DFT results

- Si(111) functionalized with 1/3 ML each of CH<sub>3</sub>, Cl and SiH<sub>3</sub> under −1% strain: GGA-PBEsol (remark: counted from the hydrogen-terminated face) surface stress change -0.358 N/m
- alpha-UO3 in P-3m1: r2SCAN+rVV10 cell volume per atom 12.7 Å³/atom [measured: UO3 (Pm-3m): volume 17.82 Å³/atom (diffraction)]
- Si: the Si(001) surface with 1 Br, 1 Cl, 1 Si and 1 H added, structure 9ee20c: our DFT code (PBEsol) E − E<sub>start</sub> -0.15 eV
- In2O3: In2O3 with 1 Al, 1 N and 2 H added, and 1 In removed, in charge state −1, structure 53b12b: our DFT code (PBEsol) E − E<sub>start</sub> -1.89 eV
- Tl PKA in GaAs (ε = −2%): PBEsol Born-Oppenheimer dynamics with relativistic knock-on kinematics e-beam energy at the onset of atomic displacement 533 keV
- LiMgO<sub>12</sub>Ta<sub>4</sub>(100) in Cmmm: r2SCAN meta-GGA surface formation energy 1.08 J/m2
- thallium(III) chloride in C2/m: r2SCAN+rVV10 magnetic moment per atom 0.00 Bohr magnetons per atom
- thallium oxyfluoride in Pmmn: r2SCAN+rVV10 cell volume per atom 13.8 Å³/atom
- MoNaO<sub>3</sub> in Pm-3m: r2SCAN+U cell volume per atom 11.7 Å³/atom
- ZrNBr in R-3m: HSE06 hybrid DFT computed band gap 2.36 eV
- TiC on 2.1 nm HfO2 and 0.5 nm SiO2, oxygen plane with 3 vacant, contact plane with 4 vacant, second plane with 3 N: Tsu-Esaki tunnelling with the PBEsol/HSE06 barrier and PBEsol band mass log10(J<sub>G</sub>) -5.04 A/cm²
- GaRe in P3m1: r2SCAN meta-GGA ρ<sub>calc</sub> 14.08 g/cm3, energy of cohesion 5.12 eV per atom, electronic density of states at the Fermi level N(E<sub>F</sub>) 0.46 per eV per atom
- Ti–BeTe–InP(110) heterostructure with 3 atomic planes of BeTe: our DFT code (PBE) electron SBH -0.0347 eV, work of separation 1.03 J/m2, Fermi-level pinning slope S 0.33
- HO<sub>4</sub>SrV in P1: r2SCAN meta-GGA magnetic moment per atom 0.00 Bohr magnetons per atom
- Ba<sub>2</sub>BiDyO<sub>6</sub> in Fm-3m: r2SCAN meta-GGA cell volume per atom 15.9 Å³/atom [measured: volume 15.81 Å³/atom (diffraction)]
- Bi<sub>2</sub>FO<sub>4</sub>Y in R-3m: HSE06+D3 cell volume per atom 14.5 Å³/atom
- AgCaSi(010) in Imm2: r2SCAN meta-GGA surface formation energy 0.95 J/m2
- BiMgO<sub>6</sub>Sb in P4<sub>2</sub>nm: r2SCAN meta-GGA ρ<sub>calc</sub> 6.96 g/cm3, energy relative to competing phases 13 meV atom⁻¹, energy of cohesion 4.29 eV per atom
- IInLa in P-3m1: vdW-DF-cx ρ<sub>calc</sub> 5.91 g/cm3, energy relative to competing phases 6 meV atom⁻¹, electronic density of states at the Fermi level N(E<sub>F</sub>) 0.07 per eV per atom
- BTO in Cmcm: r2SCAN+rVV10 cell volume per atom 13.2 Å³/atom [measured: BaTiO3 (R3m): volume 12.84 Å³/atom (diffraction)]
- AlSb with 10^19.15 cadmium dopant atoms per cubic centimetre, synthesized at 700 °C with the anion share set to 0.8: VASP (PBEsol with hybrid band edges) log10 of the free hole concentration p in cm⁻³ 19.14, acceptor transition level relative to the VBM 0.0381 eV, dopant chemical potential relative to saturation -0.0451 eV
- NaP<sub>4</sub>Rh<sub>3</sub>Tc<sub>3</sub> in P-6m2: GGA-PBEsol formation enthalpy -0.67 eV per atom
- Ba(OH)2·H2O in Pmc21: evGW0 computed band gap 7.88 eV
- KMgP in P4/nmm: HSE06 hybrid DFT computed minimum direct band gap 2.63 eV